SevenNet-l3i5 (machine-learned potential) predicts that CaSnF6 in R-3 has a volume per atom of 18.8 Å^3/atom.

SCAN predicts that CsCuCl3 in Pm-3m has a bulk modulus of 43 GPa. Experiment gives CsCuCl3 (distorted hexagonal perovskite, P6522) a bulk modulus of 17 GPa (300 K, synchrotron powder XRD in diamond anvil cell).

GGA-PBE gives VWNbO6 in Cm a heat of formation of -2.22 eV atom⁻¹.

SevenNet-0 (machine-learned potential) predicts that In4O4SeS in P-6m2 (-0.5% biaxial strain in the (0001) plane) has a volume per atom of 15.7 Å^3/atom.

GGA-PBE predicts that SrMnIn2 in I4/mmm (remark: not the ground state) has a heat of formation of 0.02 eV atom⁻¹.

GFN1-xTB (tight binding) gives Ti3NbN4 in P4/mmm (-1.2% uniaxial strain along [110]) a volume per atom of 8.5 Å^3/atom.

GGA-PBEsol gives Ga3AlP3As in P3m1 a heat of formation of -0.41 eV atom⁻¹.

PBE0 predicts that Mg2CdZnO4 in R3m has a calculated lowest direct band-gap energy E_dir of 3.554 eV.

PBE+D3(BJ) gives K2SrH2Br2 in P4/mmm a volume per atom of 31.4 Å^3/atom.

MACE-MPA-0 (machine-learned potential) predicts that Ag2Ta4O11 in R-3c has a volume per atom of 12.5 Å^3/atom.

PET-OMat-S+D3(BJ) (machine-learned potential) gives GeSi2O6 in C222 (+1% uniaxial strain along [100]) an elastic strain energy of 0.525 meV atom⁻¹ and a uniaxial tensile stress (negative in compression) of 1.154 GPa.

DFT-LDA gives AlBN2 in P3m1 a hole conductivity effective mass (directional harmonic mean) of 0.990 mₑ.

GGA-PBE predicts that WNb in Pm-3m has a volume per atom of 17.0 Å^3/atom.

r²SCAN gives wurtzite ZnO in P63mc a Hill shear modulus of 36.42 GPa, an aggregate Young's modulus Y (VRH) of 101.0 GPa, a single-crystal elastic constant C11 of 196.1 GPa, a single-crystal elastic constant C12 of 137.3 GPa and a single-crystal elastic constant C13 of 109.4 GPa. When it is measured, the shear modulus is 45 GPa (hexagonal, 293 K, polycrystal average from single-crystal data), the Young's modulus is 116 GPa (ceramic, 298 K, 1.8% porosity), the C11 is 209 GPa (single crystal), the C12 is 121 GPa (wurtzite) and the C13 is 106.1 GPa (wurtzite, 298 K).

GGA-PBEsol predicts that BeCo in Pm-3m has a total magnetic moment per atom of 0.19 μB per atom.

PBE+D3(BJ) predicts that WMoTe4 in Cm (remark: doubtful) has a low-frequency dielectric constant of 18.6.

PET-OMAD-S (machine-learned potential) predicts that α-Zr (+1% uniaxial strain along [0001]) has a volume per atom of 22.5 Å^3/atom. In the lab, unstrained Zr (P63/mmc) shows a volume of 23.28 Å³/atom (diffraction).

GGA-PBE gives Ti5C2N3 in R-3m (-1% biaxial strain in the (0001) plane) a near-Fermi-level density of states (DOS, window half-width ≈ 0.2 eV) of 0.286 states/eV per atom.

GGA-PBEsol gives TaSbO5 in Pm a density ρ of 6.607 g/cm^3, an average nearest-neighbor distance ⟨d_NN⟩ of 1.919 angstrom, a lattice parameter a of 3.861 angstrom, a lattice constant b of 3.827 angstrom, a cell parameter along the c axis of 6.752 angstrom and a ∠(a, c) of the conventional cell of 105.4 degrees.

GGA-PBE gives GaAlSe3 in C2/m (at 1 GPa) a lattice parameter a of 16.33 angstrom, a lattice constant b of 3.835 angstrom, a cell parameter along the c axis of 7.420 angstrom, a density ρ of 4.890 g/cm^3, an average nearest-neighbor distance ⟨d_NN⟩ of 2.457 angstrom and a shortest Se nearest-neighbour distance of 2.396 angstrom.

DFT-LDA gives InGa7P8 in P3m1 (+2% biaxial strain in the (0001) plane) a volume per atom of 20.9 Å^3/atom.

GGA-PBEsol gives Hf2ZrTiN4 in P2/m a shortest Zr nearest-neighbour distance of 2.249 angstrom and a d_max from Zr to its first coordination shell of 2.250 angstrom.

GGA-PBEsol gives ilmenite-type ZnSnO3 (+0.5% biaxial strain in the (0001) plane) a lattice parameter a of 5.342 angstrom, a cell parameter along the c axis of 13.98 angstrom, a density ρ of 6.695 g/cm^3, an average nearest-neighbor distance ⟨d_NN⟩ of 2.037 angstrom, a shortest Sn nearest-neighbour distance of 2.054 angstrom and a d_max from Sn to its first coordination shell of 2.131 angstrom. In the lab, unstrained ZnSnO3 (R-3) shows a = 5.284, c = 14.091 Å (powder, X-ray diffraction).

r²SCAN gives HfZr2SiO8 in C2/m a heat of formation of -3.45 eV atom⁻¹.